Calculated properties

Calculations on GaInNi6N (P4/nmm, #129) with r²SCAN yield a D_calc of 8.994 g cm⁻³, a mean nearest-neighbour (NN) spacing of 2.035 Å, a lattice parameter along the a axis of 5.250 Å and a c-axis length of 7.378 Å.
With r²SCANh, we obtain for TiCa4N4 (P-1, #2) a calculated electronic band gap of 2.49 eV.
With LAK, we obtain for WAs2 (Pa-3) a density of states within about 0.4 eV of the Fermi energy of 1.223 states/eV per atom.
With LDA (VWN), we obtain for AsSb (P63mc, #186) a calculated electronic band gap of 0.00 eV. Measurements on AsSb (R3m) find a band gap of 0 eV (metallic, no gap).
Calculations on Bi4PbSnBe2 (I-4, #82) with PBEsol yield a density of states within about 0.2 eV of the Fermi energy of 0.153 states/eV per atom.
With r²SCAN, we obtain for Bi3Pd4Fr8Sb (Imm2, #44) an E_form of -0.33 eV/atom.
With HSE06+D3, we obtain for SO2 (Aea2) (-2% uniaxial strain along [010]) a calculated electronic band gap of 4.51 eV.
Calculations on CdSiO3 (R-3c) with PBEsol yield a volume of 9.2 Å3/atom. Experimentally, CdSiO3 (P21/c) has a volume of 12.62 Å³/atom (293 K, diffraction).
Calculations on NiMoNb2 (Fm-3m, #225) (on the lattice of Nb2MoRu) with PET-OMat-S (machine-learned potential) yield a GH of 44.57 GPa, an E_Hill of 122.3 GPa, an elastic stiffness coefficient c11 of 197.1 GPa, an elastic stiffness coefficient c12 of 141.3 GPa, an elastic stiffness coefficient c44 of 60.99 GPa and a Voigt-Reuss-Hill Poisson ratio ν_VRH of 0.372.
With PBEsol, we obtain for Ni2Co4Fe (R3m, #160) a lattice parameter along the a axis of 2.450 Å, a c-axis length of 42.30 Å, a D_calc of 9.264 g cm⁻³, a mean nearest-neighbour (NN) spacing of 2.444 Å, a shortest center-to-vertex distance in the Ni coordination polyhedron of 2.450 Å and a longest Ni bond length in the first coordination shell of 2.466 Å.
With PBEsol, we obtain for MoVTi2C4 (C2/m, #12) a volume of 9.6 Å3/atom.
Calculations on C4H6N2S2Sn (Pmmn, #59) (at 2 GPa) with revM11 yield a calculated electronic band gap of 10.29 eV.
With PBEsol, we obtain for Cu2Mg2Ca3P4 (P-3m1, #164) a lowest zone-centre optic mode frequency (negative when imaginary) of 73.34 cm-1, an onset of the high-absorption region (α ≥ 10/μm) of 1.901 eV, a power reflection coefficient at 589 nm of 46.10 %, a 589 nm refractive index of 4.901, an extinction coefficient k at 589 nm of 1.245 and a 193 nm refractive index of 1.478.
Calculations on LuCs3F6 (Fm-3m, #225) with WC yield a volume of 23.4 Å3/atom.
With MS0, we obtain for Sr3Al2O6 (I4/mmm) (-2.4% biaxial strain in the (100) plane) a hole eff. mass (directional harmonic avg.) of 1.095 mₑ.
Calculations on NiAs-type SnIr with r²SCAN+rVV10 yield a calculated electronic band gap of 0.00 eV.
Calculations on ordered Ba0.5Sr0.5LaNO (R3m, #160) (R3m order with 30% unlike pairs) with r²SCAN yield a volume of 19.3 Å3/atom.
Calculations on Bi4SnS7 (Cm, #8) (-4.5% uniaxial strain along [100]) with WC yield an average electron effective mass of 0.20 mₑ.
With sX-LDA, we obtain for SnGaTi4 (P-6m2, #187) a density of states within about 0.2 eV of the Fermi energy of 0.591 states/eV per atom.
With PBEsol, we obtain for MnLa3Sb5 (P63/mcm, #193) a magnetization M of 0.37 Bohr magnetons per atom.
With LAK, we obtain for Fe2MgSr3O9 (P-3m1, #164) (-4.5% biaxial strain in the (0001) plane, other dimensions held) a magnetization M of 0.00 Bohr magnetons per atom.
Calculations on Li7Pt (Fm-3m, #225) (+1% biaxial strain in the (001) plane) with r²SCAN yield an E_strain of 0.242 meV/atom and an avg. in-plane stress (+ = tension) of 0.248 GPa.
With HSE06+D3(BJ), we obtain for Sn3SSe3Te2 (P3m1, #156) (P3m1 order with 0% unlike pairs) (remark: doubtful: it includes the strain energy of another functional's geometry) an E_form of -0.31 eV/atom.
With rev-vdW-DF2, we obtain for Sn4ZrS4Se6 (P3m1, #156) an onset of the high-absorption region (α ≥ 10/μm) of 1.536 eV, a power reflection coefficient at 589 nm of 38.67 %, a 589 nm refractive index of 3.743, an extinction coefficient k at 589 nm of 1.385, a 193 nm refractive index of 1.277 and an extinction coefficient k at 193 nm of 2.400.
With HSE06, we obtain for In6N2P3Sb (Pm, #6) (+1% biaxial strain in the (010) plane, other dimensions held) a calculated electronic band gap of 0.00 eV.
With r²SCAN+rVV10, we obtain for Y2Mg (I4/mmm, #139) a volume of 29.4 Å3/atom.
Calculations on cubic NbScPb2O6 with WC yield a calculated electronic band gap of 2.52 eV. Measurements on NbScPb2O6 (alloy, Pm-3m) find a band gap of 3.2 eV (optical absorption edge).
With r²SCAN, we obtain for IrZrSr2O6 (C2/m, #12) (at 4 GPa) a volume of 12.8 Å3/atom.
With MACE-MPA-0 (machine-learned potential), we obtain for TiBi2SrO6 (R3, #146) a volume of 15.5 Å3/atom.
With r²SCAN, we obtain for Ag3NO3Se (R3c, #161) (+1.5% uniaxial strain along [1-100], other dimensions held) an E_strain of 0.538 meV/atom and a uniaxial tensile stress (negative in compression) of 1.108 GPa.
With MS0, we obtain for CSi5 (C222) (+4.5% biaxial strain in the (010) plane) a volume of 17.3 Å3/atom.
With WC, we obtain for Co3Mn2Al2Ni (P-4m2) a density of states within about 0.2 eV of the Fermi energy of 0.440 states/eV per atom, a near-EF spin polarization of 58.74 % and a maximum atom-resolved spin moment of 2.759 μB.